DFT results

formula & space group & case & theory & result & experiment \\
\hline
chalcopyrite In0.5Ga0.5P & I-42d, no. 122 & biaxial ε∥ = -1.5%, (001) plane & HSE06@PBE & calculated energy band gap 2.02 eV & unstrained In0.5Ga0.5P (alloy, F-43m): band gap 1.9 eV (298 K, direct, random alloy (disordered Ga/In)) \\
GaAuSSe & P3m1, no. 156 & - & PBE+D3(BJ) & E_form -0.25 eV atom⁻¹ & - \\
2H β-gallium selenide & - & biaxial ε∥ = -0.8%, (0001) plane & vdW-DF-cx & cell volume per atom 24.6 Å3/atom & unstrained GaSe (P63/mmc): volume 24.13 Å³/atom (diffraction) \\
ordered Cd0.5Zn0.5O & P3m1, no. 156 & biaxial ε∥ = -1.5%, (0001) plane & PBE+D3(BJ) & elastic strain energy 3.174 meV/atom; avg. in-plane stress (+ = tension) -2.088 GPa & - \\